Computed values

| Compound | Space group | Theory | Remark | Result | measured |
|---|---|---|---|---|---|
| LiNbO3-type lithium osmate | - | HSE06 hybrid DFT | - | calculated least direct gap 2.00 eV | - |
| full-Heusler Fe2TaAl | Fm-3m | r2SCAN meta-GGA | - | calculated least direct gap 0.77 eV; calculated band gap with spin-orbit coupling 0.68 eV | - |
| Rb<sub>4</sub>PuF<sub>10</sub> | #83 | HSE06 hybrid DFT | - | calculated least direct gap 3.78 eV | - |
| Co3F8·2H2O | P-1 | HSE06 hybrid DFT | - | calculated least direct gap 1.91 eV | - |
| CsKNaSb | P-3m1 | HSE06 hybrid DFT | - | calculated least direct gap 1.04 eV; calculated band gap with spin-orbit coupling 0.86 eV; calculated least direct gap with spin-orbit coupling 0.86 eV | - |
| C<sub>6</sub>H<sub>16</sub>Cl<sub>4</sub>N<sub>2</sub>O<sub>4</sub>Pd | #2 | HSE06 hybrid DFT | - | calculated least direct gap 3.59 eV; calculated band gap with spin-orbit coupling 3.49 eV | - |
| zirconium dioxide (ZrO<sub>2</sub>) | #62 | HSE06 hybrid DFT | - | calculated least direct gap 5.80 eV; calculated band gap with spin-orbit coupling 5.80 eV | ZrO2 (monoclinic, P21/c): smallest direct gap 5.3 eV (electron energy loss spectroscopy); ZrO2 (phase not stated): band gap 5.8 eV (gate oxide) |
| ordered Cs<sub>0.5</sub>Na<sub>0.5</sub>BaI<sub>3</sub> | #146 | r2SCAN+rVV10 | - | calculated least direct gap 4.49 eV; calculated band gap with spin-orbit coupling 4.20 eV | - |
| C<sub>2</sub>H<sub>8</sub>CdCl<sub>3</sub>N | #14 | HSE06 hybrid DFT | - | calculated least direct gap 5.63 eV; calculated band gap with spin-orbit coupling 5.62 eV | - |
| LiPbGdSe<sub>3</sub> | #12 | HSE06 hybrid DFT | - | calculated least direct gap 2.03 eV; calculated band gap with spin-orbit coupling 1.81 eV | - |
| C26H16N8O4 | P-1 | HSE06 hybrid DFT | - | calculated least direct gap 2.29 eV; calculated band gap with spin-orbit coupling 2.15 eV | - |
| TaWO<sub>5</sub> | #15 | HSE06 hybrid DFT | - | calculated least direct gap 1.60 eV | - |
| Tm<sub>6</sub>RuO<sub>12</sub> | #148 | HSE06 hybrid DFT | 4f levels left out | calculated least direct gap 0.94 eV | - |
| BaGaUO<sub>5</sub> | #15 | HSE06 hybrid DFT | - | calculated least direct gap 3.91 eV | - |
| Mg2ZnMoN4 | I-42m | HSE06 hybrid DFT | - | calculated least direct gap 3.21 eV; calculated band gap with spin-orbit coupling 2.75 eV | - |
| Ag<sub>2</sub>MgZr<sub>2</sub>F<sub>14</sub> | #12 | HSE06 hybrid DFT | - | calculated least direct gap 3.06 eV | - |
| niobium oxyphosphate (NbO(PO<sub>4</sub>)) | #33 | HSE06 hybrid DFT | - | calculated least direct gap 3.91 eV; calculated band gap with spin-orbit coupling 3.89 eV | - |
| BaLa<sub>2</sub>PtO<sub>5</sub> | #127 | HSE06 hybrid DFT | - | calculated least direct gap 3.97 eV; calculated band gap with spin-orbit coupling 3.51 eV; calculated least direct gap with spin-orbit coupling 3.70 eV | - |
| SrEuO(BO<sub>3</sub>) | #62 | HSE06 hybrid DFT | - | calculated least direct gap 3.58 eV | - |
| Na<sub>3</sub>Mg<sub>2</sub>NpS<sub>6</sub> | #12 | HSE06 hybrid DFT | - | calculated least direct gap 2.12 eV | - |
| SrHfN<sub>2</sub> | #122 | HSE06 hybrid DFT | - | calculated least direct gap 3.30 eV; calculated band gap with spin-orbit coupling 3.17 eV; calculated least direct gap with spin-orbit coupling 3.25 eV | - |
| K<sub>2</sub>TlAsCl<sub>6</sub> | #146 | HSE06 hybrid DFT | - | calculated least direct gap 2.86 eV; calculated band gap with spin-orbit coupling 2.48 eV; calculated least direct gap with spin-orbit coupling 2.48 eV | - |
| RbMnUSe<sub>3</sub> | #63 | HSE06 hybrid DFT | - | calculated least direct gap 0.67 eV | - |
| FeMo<sub>2</sub>S<sub>4</sub> | #15 | HSE06 hybrid DFT | - | calculated least direct gap 1.17 eV | - |
| TeAt<sub>3</sub> | #12 | r2SCAN+rVV10 | - | calculated least direct gap 1.27 eV; calculated band gap with spin-orbit coupling 0.76 eV; calculated least direct gap with spin-orbit coupling 0.94 eV | - |
| GeP | R-3m | HSE06 hybrid DFT | - | calculated least direct gap 1.52 eV; calculated band gap with spin-orbit coupling 0.25 eV; calculated least direct gap with spin-orbit coupling 1.52 eV | GeP (C2/m): band gap 0.9 eV |
| BaAg<sub>6</sub>O<sub>4</sub> | #52 | HSE06 hybrid DFT | - | calculated least direct gap 2.11 eV; calculated band gap with spin-orbit coupling 2.06 eV | - |
| scheelite-type scandium vanadate | - | HSE06 hybrid DFT | - | calculated least direct gap 3.98 eV; calculated band gap with spin-orbit coupling 3.98 eV | ScVO4 (I41/amd): optical gap 3.49 eV (77 K, lowest band of the luminescence excitation spectrum) |
| K<sub>2</sub>Y<sub>2</sub>PuS<sub>6</sub> | #12 | r2SCAN+rVV10 | - | calculated least direct gap 0.92 eV; calculated band gap with spin-orbit coupling 0.67 eV | - |
| Ca<sub>2</sub>TiIrO<sub>6</sub> | #14 | HSE06 hybrid DFT | - | calculated least direct gap 1.17 eV | - |
| Ca3Ge4 | P63/m | HSE06 hybrid DFT | - | calculated least direct gap 0.76 eV; calculated band gap with spin-orbit coupling 0.70 eV | - |
| KMoSbO<sub>5</sub> | #14 | HSE06 hybrid DFT | - | calculated least direct gap 4.49 eV; calculated band gap with spin-orbit coupling 4.46 eV; calculated least direct gap with spin-orbit coupling 4.48 eV | - |